Computed values

r2SCAN+rVV10 run on K2Ga6Se7 in P-6 finished: magnetic moment = 0.0 μB per atom
scattering in proportion to the density of states in r2SCAN with spin-orbit coupling run on sodium copper telluride (NaCuTe) in P4/nmm, No. 129, temperature: 600, doping: 20 finished: n-type Seebeck coefficient S (n = 10²⁰ cm⁻³, T = 600 K, scattering rate ∝ DOS) = 28 uV/K, Seebeck coefficient at 600 K and a hole concentration of 10²⁰ cm⁻³ (scattering rate proportional to the DOS) = 88 uV/K
an independent-particle absorption spectrum (r2SCAN+rVV10, shifted to HSE06's gap) run on LuWSe2Br3 in P-3, No. 147 finished: birefringence at 589 nm = 0.547, real part of the complex refractive index at 589 nm = 2.79, computed energy of the absorption threshold above the fundamental gap = 0.20 eV
DFT (r2SCAN) run on Li2Tl2SiS4 in C222, No. 21 finished: electron density-of-states effective mass = 1.03 m_e, lightest principal electron mass = 0.48 m_e, heaviest principal electron mass = 1.14 m_e, CB to CB+1 separation ΔE at the CBM k-point = 0.58 eV, valence-band DOS effective mass = 3.77 m_e, minimum eigenvalue of the hole effective-mass tensor = 1.19 m_e
DFT (r2SCAN) run on Sn2SbSF5 in Pm, No. 6 finished: magnetic moment = 0.0 μB per atom
DFT-PBEsol run on protactinium silicide (PaSi3) in Pm-3m, No. 221, compare: mixture finished: volume V from the PBE functional revised for solids (PBEsol) = 16.89 Å3/atom, energy of formation ΔEf (GGA-PBEsol) = -0.507 eV atom⁻¹
DFT (r2SCAN) run on LaCu2Al2 intermetallic in I4/mmm, No. 139 finished: electrical resistivity due to phonon scattering at 300 K in the direction of highest conductivity, calculated with r²SCAN = 16.45 μΩ-cm, maximum-to-minimum directional resistivity ratio from the r²SCAN functional = 1.85, ρph(77 K) from Ziman's formula with r2SCAN = 3.24 μΩ-cm, phonon-limited (1/ρ)(dρ/dT) at T = 300 K from r2SCAN = 0.362 % per K, r2SCAN Drude scattering time τ at 300 K = 9.2 fs, plasma energy ħω_p (r2SCAN) = 5.24 eV
PBEsol, for the best-conducting or the mean polarisation run on yttrium copper oxide (Y2CuO2) in I4/mmm, No. 139, wavelength: 555, thickness: 200 finished: ħω_p of the lowest plasmon (most conductive polarisation or polarisation average) = 1.79 eV
DFT (r2SCAN) run on beta-MgPd3 in Pm-3m, No. 221 finished: electrical resistivity due to phonon scattering at 300 K in the direction of highest conductivity, calculated with r²SCAN = 8.10 μΩ-cm, maximum-to-minimum directional resistivity ratio from the r²SCAN functional = 1, ρph(77 K) from Ziman's formula with r2SCAN = 1.47 μΩ-cm, phonon-limited (1/ρ)(dρ/dT) at T = 300 K from r2SCAN = 0.35 % per K, r2SCAN Drude scattering time τ at 300 K = 16.3 fs, plasma energy ħω_p (r2SCAN) = 6.08 eV
DFT (r2SCAN) run on NaCaAs in P-62m finished: heat of formation = -1.0 eV atom⁻¹
r2SCAN+D4 run on WO3 (tungsten trioxide) in I4mm, No. 107 finished: atomic volume = 16 Å3/atom [measured: WO3 (P21/c): volume 13.22 Å³/atom (diffraction)]
DFT (r2SCAN) run on ZnBeF4 (zinc tetrafluoroberyllate) in Cmcm, No. 63 finished: atomic volume = 11 Å3/atom